Calculated properties

[PET-OMat-S (machine-learned potential)] hexagonal SiC (No. 194): formation energy per atom = 0.52 eV/atom; vs measured: SiC (cubic, beta, F-43m): formation enthalpy -65.3 kJ/mol (298.15 K)
[DFT (PBEsol)] orthorhombic HfWRu₂ (No. 47): formation energy per atom = -0.17 eV/atom
[MACE-MPA-0 (machine-learned potential)] orthorhombic ordered Ga₀.₂Al₀.₈As (No. 44): formation energy per atom = -0.46 eV/atom
[DFT (PBEsol)] Cr2HfCN2 (I4/mmm) (remark: not the ground state): formation energy per atom = -0.60 eV/atom
[TPSS] tetragonal HfTaO₄ (No. 88) (remark: doubtful: it includes the strain energy of another functional's geometry): formation energy per atom = -2.92 eV/atom
[DFT (PBE)] tetragonal TaVS₅ (No. 107): formation energy per atom = -0.42 eV/atom
[DFT (PBE)] rhombohedral ZnSiPAs (No. 160): formation energy per atom = -0.09 eV/atom
[DFT (r2SCAN)] hexagonal Ca₂SiO₄ (No. 186): formation energy per atom = -3.12 eV/atom; vs measured: Ca2SiO4 (β (larnite), P21/c): formation enthalpy -2255 kJ/mol, or -3.339 eV/atom (298.15 K)
[MACE-MPA-0 (machine-learned potential)] orthorhombic SnSi₅ (No. 44): formation energy per atom = 0.07 eV/atom
[PET-OMat-S (machine-learned potential)] cubic CaSi₂ (No. 213): formation energy per atom = -0.31 eV/atom; vs measured: CaSi2 (6-layer polytype, R-3m): formation enthalpy -113.4 kJ/mol, or -0.3918 eV/atom (powder, 298 K, Knudsen effusion mass spectrometry and microbalance)
[MS2] monoclinic HfSiO₄ (No. 3) (remark: doubtful: it includes the strain energy of another functional's geometry): formation energy per atom = -3.15 eV/atom; vs measured: HfSiO4 (I41/amd): formation enthalpy -3.542 eV/atom (powder, 298 K, drop solution calorimetry)
[rVV10] monoclinic Pb₂Sn₂Se₃Te₃ (No. 8): formation energy per atom = -0.26 eV/atom
[DFT (PBEsol)] tetragonal RuIrCuAg (No. 99): formation energy per atom = 0.15 eV/atom
[SevenNet-0 (machine-learned potential)] orthorhombic GeTiO₄ (No. 65): formation energy per atom = -2.36 eV/atom
[SevenNet-0 (machine-learned potential)] rhombohedral InAlO₃ (No. 148): formation energy per atom = -2.27 eV/atom
[DFT (PBE)] orthorhombic CdSn₄SSe₄ (No. 44): formation energy per atom = -0.44 eV/atom
[DFT (PBE)] rhombohedral Hf₃NbN₄ (No. 166): formation energy per atom = -1.55 eV/atom
[PBE+U] orthorhombic Cs₂Tl₃VO₄ (No. 72): formation energy per atom = -1.44 eV/atom
[MACE-MPA-0 (machine-learned potential)] CoSi (P63/mmc): formation energy per atom = -0.35 eV/atom; vs measured: CoSi (P213): formation enthalpy -100 kJ/mol (298 K)
[DFT (PBE)] orthorhombic Li₂SrTaNbO₇ (No. 65): formation energy per atom = -2.83 eV/atom
[DFT (PBE)] tetragonal Y₄Pd₄AlBi (No. 83): formation energy per atom = -0.86 eV/atom
[DFT (PBE)] tetragonal Sr₂TiSnO₆ (No. 123): formation energy per atom = -2.66 eV/atom
[DFT (PBE)] orthorhombic ZrTaC₂ (No. 47): formation energy per atom = 0.14 eV/atom
[DFT (LDA)] trigonal CCr₂ (No. 164) (remark: doubtful: it includes the strain energy of another functional's geometry): formation energy per atom = -0.11 eV/atom
[SCAN] tetragonal RbLaHf₂S₆ (No. 123) (remark: doubtful: it includes the strain energy of another functional's geometry): formation energy per atom = -1.87 eV/atom
[DFT (LDA)] cubic GaSe (No. 225): formation energy per atom = -0.41 eV/atom; vs measured: GaSe (phase not stated): formation enthalpy -35 kcal/mol (298 K, combustion calorimetry)
[r²SCAN+rVV10] hexagonal ZrMoS₄ (No. 187): formation energy per atom = -1.27 eV/atom
[DFT (LDA)] trigonal As₂PCl (No. 156) (remark: doubtful: it includes the strain energy of another functional's geometry): formation energy per atom = -0.12 eV/atom
[DFT (LDA)] tetragonal TiTaW₂Mo₄ (No. 123): formation energy per atom = -0.15 eV/atom
[DFT (LDA)] hexagonal Ga₃AlB₂P₆ (No. 187) (remark: doubtful: it includes the strain energy of another functional's geometry): formation energy per atom = 0.34 eV/atom
[DFT (PBEsol)] Fe2AsO5 (Imma): formation energy per atom = -1.21 eV/atom
[PBE+U] orthorhombic EuDy₂O₄ (No. 62): formation energy per atom = -3.74 eV/atom